DFT results

1. MgCd5S6 [C222, no. 21]: r²SCAN volume 24.9 Å^3/atom
2. C10H2CuF12O4 [P-1], at 1 GPa: rVV10 volume 10.8 Å^3/atom [measured: C10H2CuF12O4 (P-1) at ambient pressure: volume = 12.02 Å³/atom (100 K, diffraction)]
3. CoSn4 [P4/nbm, no. 125]: r²SCAN volume 23.0 Å^3/atom
4. Pb3CdTe4 [R-3m, no. 166], biaxial ε_∥ = +2.4%, (0001) plane: r²SCAN volume 33.8 Å^3/atom
5. Cs2TlAs [Amm2, no. 38]: HSE06 volume 45.0 Å^3/atom
6. InGaMgSe4 [R3m]: PBEsol+D3 volume 25.2 Å^3/atom
7. chalcopyrite ZnSiAs2 [I-42d, no. 122], uniaxial strain ∥ [001]: +1.2%: HSE06 volume 21.7 Å^3/atom
8. InAl3SbAs3 [P3m1], -1% biaxial strain in the (0001) plane: PET-MAD-S 1.6 (machine-learned potential) volume 25.4 Å^3/atom